r2SCAN+D4 gives ThCaIBr5 [P1] a calculated band gap of 3.80 eV.

r2SCAN predicts that EuIr2Ge2 [I4/mmm] has a calculated band gap of 0.00 eV.

PBEsol+U predicts that In2BaO2 [I41/amd] (using the BaAu2O2 cell parameters) has a calculated band gap of 0.00 eV.

DD-r2SCANH+SOC gives Rb2K2SrCa3Sb4 [Fmm2] a calculated band gap of 2.61 eV.

LDA predicts that Na3KC4N4 [Fmm2] has a calculated band gap of 4.86 eV.

PBEsol predicts that Al2PtCo [Pmc21] (using the CoCuAl2 cell parameters) has a calculated band gap of 0.00 eV.

rev-vdW-DF2 predicts that HgF2 [Fm-3m] (remark: doubtful) has a calculated band gap of 0.83 eV.

MS2 predicts that HfSeTe [P3m1] (pressure: 4.5 GPa) has a calculated band gap of 0.00 eV.

AM05 gives CoCsS2 [Immm] a calculated band gap of 0.00 eV.

r2SCAN gives HgN2 [C2/m] (remark: doubtful) a calculated band gap of 1.42 eV.

HISS+SOC gives PbSnAu2Li2O4 [C2] a calculated band gap of 1.84 eV.

BEEF-vdW gives Cd4Co [I4/m] a calculated band gap of 0.00 eV.

PBEsol gives Ta3IrNi2 [P4/mmm] a calculated band gap of 0.00 eV.

Measurements on Ta3Sb (Pm-3n) find a band gap of 0 eV (a metal, no gap). HSE06 predicts that A15 Ta3Sb has a calculated band gap of 0.00 eV.

Experimentally, HgSe (F-43m) has a band gap of 0.0 eV (zero-gap material). HSE06 predicts that HgSe [P3221] (remark: doubtful: two programs disagree under PBEsol) has a calculated band gap of 2.10 eV.

GLLB-SC predicts that antifluorite Ca2Ge (+1.5% equibiaxial strain in (001), other strain components zero) has a calculated band gap of 1.49 eV.

HSE06 gives BaSrCaFeO5 [Imm2] (at 4 GPa) a calculated band gap of 0.00 eV.

DSH predicts that TaLiN2 [I-42d] (using the LiVN2 cell parameters) has a calculated band gap of 3.44 eV.

TPSSh predicts that ordered CaSe0.25Te0.75 [Cmmm] has a calculated band gap of 2.20 eV.

PBEsol gives AlGaLa [P-6m2] a calculated band gap of 0.00 eV.

HSE06 predicts that HfPdAgCd [F-43m] has a calculated band gap of 0.00 eV.

mBEEF gives ZnTi2Ge [I4/mmm] a calculated band gap of 0.00 eV.

BEEF-vdW gives HfNbTa2Ge2 [Cmcm] (at 2.5 GPa) a calculated band gap of 0.00 eV.

evGW0@r2SCAN predicts that Bi2Au3Rb2Cs [R-3m] has a calculated band gap of 1.56 eV.

PBEsol gives Tl2SeSO5 [P1] a calculated band gap of 2.81 eV.

HSE06 predicts that InTaO2 [R-3m] has a calculated band gap of 0.00 eV.

HSE06 predicts that ordered Sn0.125Si0.875 [P3m1] (remark: doubtful) has a calculated band gap of 0.23 eV.

HSE06 predicts that MgSc2CAs [P4/mmm] (on the lattice of MgSc2CSb) has a calculated band gap of 0.00 eV.

r2SCAN+D3(BJ)-ATM+SOC gives LaCsSeTe [R3m] a calculated band gap of 1.83 eV.

vdW-DF-cx gives Ti3Sn [Pm-3m] (+1% uniaxial strain along [111], other dimensions held) a calculated band gap of 0.00 eV.

Experiment gives unstrained HfS2 (1T octahedral layered, P-3m1) a band gap of 1.96 eV. HSE06+D3(BJ) predicts that CdI2-type HfS2 (ε_biax = +1.5% in the (0001) plane) has a calculated band gap of 1.92 eV.

DD-RSH-CAM predicts that AlGa2ScN4 [Amm2] (ε_[100] = +0.75%, uniaxial) has a calculated band gap of 3.95 eV.